DFT results

* YFeF6 [R-3, rhombohedral]: r2SCAN+U magnetic moment 0.00 μB per atom
* BaHPO4·H2O [P1, triclinic]: r2SCAN+rVV10 formation energy -2.14 eV per atom
* Pb25O42 [Cm, monoclinic], without spin polarization: r2SCAN+rVV10 formation energy -1.04 eV per atom
* BaZr2N2Se2 [Immm, orthorhombic]: r2SCAN meta-GGA volume 21.3 Å³ per atom
* TlSrI3 [Cmcm, orthorhombic]: HSEsol volume 41.6 Å³ per atom
* Ag2Nb4O11 [P-1, triclinic]: r2SCAN meta-GGA magnetic moment 0.00 μB per atom
* CsLuCd3S5 [R3m]: HSE06 hybrid DFT calculated least direct gap 2.68 eV
* Cs2Mg3Nb2S9 [P1, triclinic]: r2SCAN meta-GGA volume 31.2 Å³ per atom
* Na2NiPdF6 [R3, rhombohedral]: r2SCAN meta-GGA formation energy -2.30 eV per atom
* RbNi2Se2 [I4/mmm, tetragonal]: r2SCAN+rVV10 volume 20.7 Å³ per atom
* sodium orthoniobate [Pmn2_1, orthorhombic]: r2SCAN meta-GGA volume 15.7 Å³ per atom; vs lab value: Na3NbO4 (C2/m): volume 12.25 Å³/atom (300 K, diffraction)
* LuFe4Hf3O12 [P1, triclinic]: r2SCAN+U largest atomic moment 3.98 μB, magnetisation 0.00 T, lead of parallel spins over the best other order -20 meV per magnetic atom
* Y2CoIn8 [P4/mmm, tetragonal]: r2SCAN meta-GGA shear modulus 34.4 GPa, Young's modulus 88 GPa
* Ca2EuTaO6 [R-3, rhombohedral]: r2SCAN meta-GGA bulk modulus 140 GPa
* TlCuF3 [I4/mcm, tetragonal]: r2SCAN meta-GGA density 7.50 g/cm³, energy above competing phases -33 meV/atom, cohesive energy 3.63 eV/atom
* LiVN2 [Pna2_1, orthorhombic]: r2SCAN meta-GGA formation energy -1.02 eV per atom
* Be3SbN3 [P-3, trigonal]: HSE06 hybrid DFT calculated least direct gap 2.76 eV
* NaZn2InSe4 [R-3m]: the Wannier-Mott model (on r2SCAN's masses and permittivity) calculated binding energy of the exciton that the optical gap counts 0.04 eV
* Zn2Si2AsP3 [C2, monoclinic]: r2SCANh calculated least direct gap 1.96 eV, density 3.78 g/cm³, energy above competing phases 4 meV/atom
* indium tellurate [P321, trigonal]: r2SCAN meta-GGA electronic permittivity by r2SCAN 4.00
* BaFeAlSe4 [P1]: r2SCAN+rVV10 formation energy -1.24 eV per atom
* Sm2Zn7 [Cmcm, orthorhombic]: DFT (PBE) bulk modulus 68 GPa
* GaVWO6 [P42nm]: DFT (PBE) largest atomic moment 1.26 μB, magnetisation 0.00 T, size of the spin polarisation at Fermi level 0.0 %, lead of parallel spins over the best other order -1 meV per magnetic atom
* LiLaMnTe3 [Cmcm, orthorhombic]: HSE06 hybrid DFT band gap by HSE06 1.27 eV
* K3CuZn2As3 [P-62m, hexagonal]: the learned potential PET-MAD, at its own relaxed structure and not DFT's volume, as a learned potential alone relaxes it 25.60 Å³ per atom, formation energy, as a learned potential alone relaxes it -0.501 eV per atom, energy above rivals, as a learned potential alone relaxes it 48 meV per atom
* FeNbTe2 [P3m1]: r2SCAN+rVV10 volume 24.5 Å³ per atom; vs lab value: FeNbTe2 (Pmna): volume 22.38 Å³/atom (diffraction)
* barium calcium carbonate [C2, monoclinic]: HSE06 hybrid DFT calculated least direct gap 6.81 eV
* FePt2Zn [I4/mmm, tetragonal]: r2SCAN meta-GGA calculated band gap 0.00 eV
* Na4CdS3 [Imm2, orthorhombic]: r2SCAN meta-GGA formation energy -1.16 eV per atom
* Li6TlNbO6 [R-3m, rhombohedral]: r2SCAN meta-GGA density 5.08 g/cm³, energy above competing phases 26 meV/atom, cohesive energy 4.69 eV/atom
* NaGeOsO5 [C2/c, monoclinic]: r2SCAN meta-GGA largest atomic moment 1.12 μB, magnetisation 0.00 T, lead of parallel spins over the best other order -210 meV per magnetic atom
* ZnBe2N2 [I4/mmm, tetragonal]: r2SCAN meta-GGA volume 10.1 Å³ per atom